Task: estimate the PBE result for NiSb [Fm-3m, no. 225].
Answer: density 8.254 g/cm³, mean distance to the nearest neighbour 2.628 Å, lattice constant a 5.256 Å and shortest distance from Ni to another atom 2.628 Å
In the lab, NiSb (hexagonal, P63/mmc) shows a density of 8.74 g/cm³ (298 K).

Task: estimate the r2SCAN+rVV10 result for CrWN2 [P-6m2, no. 187] ((0001) plane strained biaxially by -1.5%, remaining dimensions unchanged).
Answer: net magnetic moment 0.42 μB per atom

Q: What does PET-OMat-S (machine-learned potential) give for NaMnBi [P4/nmm, no. 129] (under biaxial strain of +0.75% in the (110) plane)?
A: The volume is 27.4 Å³ per atom.

Q: What does PET-OMat-S (machine-learned potential) give for CrMn2Ni3P3 [Amm2, no. 38] (under biaxial strain of -3% in the (010) plane)?
A: The energy relative to the unstrained cell is 16.79 meV/atom and the mean in-plane stress, positive in tension is -8.241 GPa.

Task: estimate the PBE result for CsK2ScV2O8 [P-3m1, no. 164] (-3% strain along [11-20], no Poisson relaxation).
Answer: energy relative to the unstrained cell 6.554 meV/atom and uniaxial stress, positive in tension -4.038 GPa

Q: What does LAK give for ordered In0.8Ga0.2P [Imm2, no. 44] (-3.6% axial strain in the [001] direction)?
A: The hole mass (harmonic mean over directions) is 0.249 m_e.

Q: What does PBEsol give for MnFe2Pt4Ni5 [P4mm] (-1.5% uniaxial strain along [001])?
A: The density of states within about 0.4 eV of the Fermi level is 0.917 states/eV per atom, the spin polarisation near the Fermi level is -32.68 %, the largest spin moment on one atom is 3.425 μB, the energy relative to the unstrained cell is 1.477 meV/atom and the uniaxial stress, positive in tension is -2.466 GPa.

Task: estimate the revPBE+D3(BJ)-ATM result for h-ScN (-2% axial strain in the [0001] direction).
Answer: energy relative to the unstrained cell 5.999 meV/atom and uniaxial stress, positive in tension -7.552 GPa

Q: What does PBE give for SnSi2O6 [C222, no. 21]?
A: The theoretical band gap is 3.38 eV.

Q: What does vdW-DF-C09 give for a 2D sheet of P (+1.6% equibiaxial in-plane strain)?
A: The energy relative to the unstrained cell is 4.922 meV/atom and the mean in-plane stress, positive in tension is 1.313 N/m.

Q: What does HSE06@PBE give for vacancy-ordered double perovskite Cs2SnCl6 [Fm-3m] (at 0.5 GPa)?
A: The theoretical band gap is 3.98 eV.
In experiments on Cs2SnCl6 (Fm-3m) at ambient pressure, the optical gap is 4.39 eV (powder, UV-vis absorption edge).

Q: What does r2SCAN give for GeInSbSe4 [I-4m2, no. 119]?
A: The density of states within about 0.2 eV of the Fermi level is 0.156 states/eV per atom.

Q: What does PW91 give for HfGeO4 [P-42_1m, no. 113] (under biaxial strain of +2.4% in the (001) plane)?
A: The hole mass (harmonic mean over directions) is 2.027 m_e.

Q: What does optB88-vdW give for Cd3HgTe4 [Pm] (+1.5% uniaxial strain along [010])?
A: The volume is 37.2 Å³ per atom.

Task: estimate the MACE-MPA-0 (machine-learned potential) result for BaLa3As3S [P-6m2, no. 187].
Answer: volume 34.5 Å³ per atom

Task: estimate the PBEsol result for cubic perovskite SrTiO3 (P = 4 GPa).
Answer: lattice constant a 3.869 Å, density 5.260 g/cm³, mean distance to the nearest neighbour 2.095 Å, shortest distance from Sr to its first shell of neighbours 2.736 Å, longest distance from Sr to its first shell of neighbours 2.736 Å and change in volume -2.038 %
In the lab, SrTiO3 (Pm-3m) at ambient pressure shows a density of 5.1 g/cm³. In the lab, SrTiO3 (cubic, Pm-3m) at ambient pressure shows a = 3.9 Å.

Task: estimate the PBE result for wurtzite AlSb [P6_3mc, no. 186] ((11-20) plane strained biaxially by +1%, remaining dimensions unchanged).
Answer: mean distance to the nearest neighbour 2.710 Å, shortest distance from Al to its first shell of neighbours 2.710 Å and longest distance from Al to its first shell of neighbours 2.729 Å

Task: estimate the PBE result for ordered InP0.5As0.5 [R3m, no. 160] (under biaxial strain of -1.2% in the (11-20) plane).
Answer: volume 27.6 Å³ per atom

Task: estimate the rev-vdW-DF2 result for Ge2In2STe4 [R3m, no. 160] (keeping the Ge2Bi2STe4 lattice).
Answer: mean distance to the nearest neighbour 2.854 Å and mean distance from the In site to its 6 nearest neighbours 3.037 Å

Task: estimate the PBEsol result for AgInCl2 [R-3m, no. 166].
Answer: lowest optical phonon at the zone centre (negative if imaginary) 45.54 cm⁻¹

Task: estimate the PBE result for HgZnSSe [R3m, no. 160].
Answer: volume 25.2 Å³ per atom

Q: What does rSCAN give for GeSiO4 [Cmmm]?
A: The theoretical smallest direct gap is 3.793 eV.

Q: What does PBEsol give for CuIn2 [Amm2] (at 1 GPa)?
A: The density of states within about 0.2 eV of the Fermi level is 0.382 states/eV per atom.

Q: What does optB88-vdW give for Y4PN3 [Pm-3m, no. 221] (remark: without LO-TO splitting)?
A: The highest zone-center phonon frequency is 421 cm⁻¹.

Q: What does PBEsol give for alpha-cristobalite SiO2 [P41212]?
A: The hole mass (harmonic mean over directions) is 1.787 m_e.

Task: estimate the r2SCAN result for ordered Si0.5Ge2.5N4 [I-4, no. 82] (under biaxial strain of -2% in the (001) plane).
Answer: mean electron effective mass 0.25 electron masses

Task: estimate the PBEsol result for SiCO4 [P2_1, no. 4] (under biaxial strain of +2.4% in the (010) plane).
Answer: energy relative to the unstrained cell 6.118 meV/atom and mean in-plane stress, positive in tension 3.674 GPa

Task: estimate the PBEsol result for Na6SbBi [P-6m2, no. 187] (+2% strain along [0001], no Poisson relaxation).
Answer: energy relative to the unstrained cell 1.173 meV/atom and uniaxial stress, positive in tension 0.811 GPa

Task: estimate the PBEsol result for Ti2Ga2SnGe [P4mm, no. 99] (-1% axial strain in the [110] direction).
Answer: density of states within about 0.2 eV of the Fermi level 0.629 states/eV per atom, energy relative to the unstrained cell 0.877 meV/atom and uniaxial stress, positive in tension -1.720 GPa

Task: estimate the PBE result for HfWC2 [P4/mmm, no. 123] (keeping the HfNbC2 lattice).
Answer: density of states within about 0.2 eV of the Fermi level 0.381 states/eV per atom, mean Fermi velocity 7.262 10⁵ m/s, shear modulus (Hill average) 174.8 GPa, Young's modulus (Hill average) 423.4 GPa, elastic constant C11 454.7 GPa and elastic constant C12 178.9 GPa

Task: estimate the PBEsol result for CoZnSiO4 [Imma, no. 74] (under biaxial strain of -2% in the (100) plane).
Answer: lattice constant a 5.705 Å, lattice constant b 5.644 Å, lattice constant c 8.246 Å, density 5.413 g/cm³, mean distance to the nearest neighbour 1.840 Å and shortest distance from Co to its first shell of neighbours 1.920 Å

Task: estimate the GW (G0W0@PBE) result for Ga3PSb2 [Imm2, no. 44].
Answer: theoretical band gap 0.81 eV